With GGA-PBEsol, we obtain for Cu$_{4}$TlS$_{3}$ in P4/mmm, tetragonal a calculated E$_{gap}$ of 0.00 eV.
Calculations on YScAlN3 in C2/m (-1.2% uniaxial strain along [001]) with MACE-MPA-0 (machine-learned potential) yield a volume of 11.6 Å^3/atom.
Calculations on Sc5GaN6 in C2/m with PBE0+D3(BJ)-ATM yield a calculated smallest valence-to-conduction band gap at the same k-point of 2.547 eV.
Calculations on willemite-II Si3N4 in I-43d (+1.2% biaxial strain in the (111) plane) with GFN1-xTB (tight binding) yield a volume of 10.6 Å^3/atom. In experiments on unstrained Si3N4 (P63/m), the volume is 10.42 Å³/atom (diffraction).